Compound	Space group	Case	Method	Mean atomic volume [A^3/atom]	expt.
Heusler ScCu<sub>2</sub>Al	-	-	PBEsol	14.4	-
C15 HfW2	Fd-3m	-	PET-OMAD-S (machine-learned potential)	17.9	volume = 18.23 Å³/atom (diffraction)
NbTiCN	P3m1	-	PBE	10.8	-
Li2PtIn	F-43m	-	r2SCAN	15.9	-
YScAlN<sub>3</sub>	P3m1, trigonal	-3% biaxial strain in the (0001) plane	SevenNet-l3i5 (machine-learned potential)	11.1	-
rock-salt NaF	Fm-3m, cubic	-1% uniaxial strain along [110]	PBE+D3	12.6	unstrained NaF (Fm-3m): volume = 12.49 Å³/atom (341 K, diffraction)
NiAs-type VP	P6<sub>3</sub>/mmc, hexagonal	-	r2SCAN	13.3	volume = 13.62 Å³/atom (diffraction)
CrB-type NbB	-	-	r2SCAN	11.4	volume = 11.39 Å³/atom (diffraction)